{"compound": "Sc₂AuGa₃", "space_group": "P3m1", "method": "DFT-r2SCAN", "V/N [Å3/atom]": 18.3}
{"compound": "ScMo5", "space_group": "P4/mmm", "method": "DFT-PBEsol", "V/N [Å3/atom]": 16.0}
{"compound": "GdCu₄In", "space_group": "F4̄3m", "method": "DFT-r2SCAN", "V/N [Å3/atom]": 15.6}
{"compound": "InGa3PSb3", "space_group": "P3m1", "method": "GAM", "V/N [Å3/atom]": 30.4}
{"compound": "CaRh3SiGe", "space_group": "P-6m2", "method": "DFT-PBEsol", "V/N [Å3/atom]": 16.3}
{"compound": "Sn₅GeSi₃C", "space_group": "Cm", "system": "at p = 0.5 GPa", "method": "r2SCAN+SOC", "V/N [Å3/atom]": 24.7}
{"compound": "BaGd₂O₃", "space_group": "C2/m", "method": "HISS", "V/N [Å3/atom]": 16.3}
{"compound": "Hf₂N₂S", "space_group": "Immm", "method": "DFT-PBEsol", "V/N [Å3/atom]": 16.4}
{"compound": "HfTiMnNi", "space_group": "P4mm", "method": "MACE-MPA-0 (machine-learned potential)", "V/N [Å3/atom]": 14.5}
{"compound": "BeMg3Te4", "space_group": "Cm", "system": "-1% uniaxial strain along [010]", "method": "DFT-PBEsol", "V/N [Å3/atom]": 30.1}
{"compound": "Cd₃ZnS₃Se", "space_group": "P3m1", "method": "MACE-MPA-0 (machine-learned potential)", "V/N [Å3/atom]": 25.6}
{"compound": "kawazulite (Bi₂Te₂Se)", "system": "+3% uniaxial strain parallel to [11̄00]", "method": "GFN1-xTB (tight binding)", "V/N [Å3/atom]": 28.5}
{"compound": "HfRu₂Ge", "space_group": "Fm3̄m", "method": "rev-vdW-DF2", "V/N [Å3/atom]": 15.3}
{"compound": "indium phosphate", "space_group": "I4₁/amd", "method": "MS2", "V/N [Å3/atom]": 11.0, "lab value": "InPO4 (Cmcm): volume = 11.75 Å³/atom (diffraction)"}
{"compound": "ZrCoBi", "space_group": "F4̄3m", "system": "-2% uniaxial strain parallel to [110]", "method": "AM05", "V/N [Å3/atom]": 19.1}
{"compound": "InGa₂AlSb₄", "space_group": "Amm2", "system": "(100) in-plane biaxial strain of -2%", "method": "MS-B86bl", "V/N [Å3/atom]": 30.2}
{"compound": "Mo₂IrNi", "space_group": "Pmm2", "method": "HISS", "V/N [Å3/atom]": 13.6}
{"compound": "bismuth sulfide", "space_group": "R3̄c", "system": "+1.6% uniaxial strain parallel to [0001]", "method": "DFT-PBEsol", "V/N [Å3/atom]": 27.3, "lab value": "unstrained Bi2S3 (Pnma): volume = 24.91 Å³/atom (diffraction)"}
{"compound": "InAlO₃", "space_group": "P6₃/mmc", "system": "at p = 3 GPa", "method": "DFT-HSE06", "V/N [Å3/atom]": 10.7}
{"compound": "Li2PbGeS4", "space_group": "I-42m", "system": "-1.2% uniaxial strain along [001]", "method": "DFT (LDA)", "V/N [Å3/atom]": 19.7}
{"compound": "Ti₄GaSi", "space_group": "I422", "method": "DFT-PBEsol", "V/N [Å3/atom]": 15.6}
{"compound": "YTlSSe", "space_group": "P-6m2", "method": "r2SCAN+rVV10", "V/N [Å3/atom]": 27.1}
{"compound": "ZrCu₂Ge₂", "space_group": "Fmmm", "method": "DFT (LDA)", "V/N [Å3/atom]": 14.9}
{"compound": "MgAu₄Sn", "space_group": "F4̄3m", "method": "SevenNet-0 (machine-learned potential)", "V/N [Å3/atom]": 20.6}
{"compound": "Cu₂Co₂PtNi", "space_group": "P4/mmm", "system": "(001) in-plane biaxial strain of +1%", "method": "DFT-r2SCAN", "V/N [Å3/atom]": 12.0}
{"compound": "Mg₂Zn₃S₄Te", "space_group": "R3m", "method": "PET-OMAD-S (machine-learned potential)", "V/N [Å3/atom]": 22.2}
{"compound": "ordered InAs₀.₈₇₅Sb₀.₁₂₅", "space_group": "P4̄m2", "method": "GFN1-xTB (tight binding)", "V/N [Å3/atom]": 28.9}
{"compound": "chalcopyrite ZnGeP2", "space_group": "I-42d", "method": "DFT-PBEsol", "V/N [Å3/atom]": 19.6, "lab value": "volume = 20.05 Å³/atom (diffraction)"}
{"compound": "Cd3SeTe2", "space_group": "I-4m2", "method": "PET-MAD-S 1.6+D3(BJ) (machine-learned potential)", "V/N [Å3/atom]": 32.4}
{"compound": "InAlPAs", "space_group": "Pmm2", "system": "-1.5% uniaxial strain parallel to [001]", "method": "r2SCAN+D3(BJ)", "V/N [Å3/atom]": 23.8}
{"compound": "Cs4Na2PAs", "space_group": "P-6m2", "method": "r2SCAN+SOC", "V/N [Å3/atom]": 39.9}
{"compound": "Sb2O2Se", "space_group": "I4/mmm", "method": "DFT (LDA)", "V/N [Å3/atom]": 16.8}